Simulation summary

Mn (space group Fm-3m, cubic)
functional: PBE
remark: doubtful
volume: 10.7 Å³/atom
experiment: Mn (I-43m): volume = 12.20 Å³/atom (diffraction)

S4Se4TaW3 (space group P3m1, trigonal)
functional: GFN1-xTB (tight binding)
density of states within about 0.4 eV of the Fermi level: 0.262 states/eV per atom

B2 NbRu
functional: LDA
density of states within about 0.2 eV of the Fermi level: 1.511 states/eV per atom
mean Fermi velocity: 3.497 10⁵ m/s

Sn3GeO4 (space group C2/m), at 6 GPa
functional: PBE0@PBE
calculated smallest direct gap: 3.076 eV

BCoO4Sc (space group Pmc21, orthorhombic)
functional: r²SCAN
net moment: 0.00 μB/atom

ordered In0.75Ga0.25S (space group Cmmm, orthorhombic)
functional: PBEsol
density of states within about 0.2 eV of the Fermi level: 0.344 states/eV per atom

KSbS2 (space group C2/c), +3.38% shear strain between [001] and [010]
functional: SCAN
hole mass (harmonic mean over directions): 0.916 m_e

Tl2MnI6O18 (space group R-3)
functional: PBE+U
net moment: 0.11 μB/atom

ordered Mg0.5Hg0.5I2 (space group P-4m2, tetragonal)
functional: PBE+D3
remark: without LO-TO splitting
top optical phonon: 319 cm-1

Ba4O12TaZr3 (space group Im-3m, cubic)
functional: PBE
energy of formation: -3.21 eV/atom

wurtzite LiBr (space group P63mc), -1.5% uniaxial strain along [1-100]
functional: PBEsol
energy relative to the unstrained cell: 0.310 meV/atom
uniaxial stress, positive in tension: -0.238 GPa

CNbSiV (space group R3m, rhombohedral)
functional: r²SCAN
density: 5.938 g/cm³
mean distance to the nearest neighbour: 2.218 Å
lattice constant a: 3.025 Å
lattice constant c: 19.47 Å
mean distance from the Nb site to its 3 nearest neighbours: 2.180 Å

O2Sn (space group P3221, trigonal), pressurized to 4 GPa
functional: rigid-ion Morse (force field)
volume: 13.8 Å³/atom
experiment: O2Sn (P42/mnm) at ambient pressure: volume = 11.92 Å³/atom (diffraction)

CsHg4As3 (space group P4/mmm)
functional: PBE
density: 8.194 g/cm³
mean distance to the nearest neighbour: 2.951 Å
lattice constant a: 4.850 Å
mean distance from the Hg site to its 4 nearest neighbours: 2.862 Å

C3Ge2Sn (space group P3m1, trigonal)
functional: LDA
volume: 13.2 Å³/atom

monoclinic HNaO
functional: PBEsol
shear modulus (Hill average): 13.18 GPa
Young's modulus (Hill average): 34.07 GPa
Poisson's ratio (Hill average): 0.293
longitudinal speed of sound in a polycrystal: 4.614 km/s
transverse speed of sound in a polycrystal: 2.497 km/s

O6PbSr2Zr (space group Fm-3m, cubic), pressurized to 7.5 GPa
functional: SCAN
hole mass (harmonic mean over directions): 1.254 m_e

C2N3Ti5 (space group I4/mmm, tetragonal)
functional: GFN1-xTB (tight binding)
volume: 9.5 Å³/atom

Mo2N3W (space group P-3m1, trigonal), +1.6% (0001) biaxial strain, out-of-plane dimension fixed
functional: PBEsol
density of states within about 0.4 eV of the Fermi level: 0.476 states/eV per atom
energy relative to the unstrained cell: 12.65 meV/atom
mean in-plane stress, positive in tension: 12.88 GPa

elpasolite Cl6Cs2LuNa
functional: r²SCAN
calculated band gap: 6.03 eV

Ge2S5Sc2, 2D sheet
functional: HSE06
calculated smallest direct gap: 1.503 eV

CdHgS4Zn2 (space group P3m1, trigonal), +1% isotropic strain within the (0001) plane
functional: r²SCAN
hole mass (harmonic mean over directions): 0.516 m_e
energy relative to the unstrained cell: 1.364 meV/atom
mean in-plane stress, positive in tension: 1.075 GPa

Föppl-structure LiO, +0.5% axial strain in the [11-20] direction
functional: GW (G₀W₀@PBE)
calculated band gap: 5.31 eV
experiment: unstrained LiO (P63/mmc): optical gap = 3.0 eV (powder, 295 K, UV/Vis diffuse reflectance)

Ni2Si (space group Pnma, orthorhombic), +3% (001) biaxial strain, out-of-plane dimension fixed
functional: PBEsol
density of states within about 0.4 eV of the Fermi level: 0.436 states/eV per atom
energy relative to the unstrained cell: 25.71 meV/atom
mean in-plane stress, positive in tension: 12.19 GPa